HSEsol predicts that orthorhombic NaBiTi₂O₆ [Cmm2] (at 4 GPa) has a calculated smallest direct gap of 3.984 eV. In experiments on NaBiTi2O6 (alloy, R3c) at ambient pressure, the band gap is 3.26 eV (diffuse reflectance).
DFT-PBE predicts that orthorhombic Pb₃ZrSn₂O₉ [Pmm2] has a calculated smallest direct gap of 1.824 eV.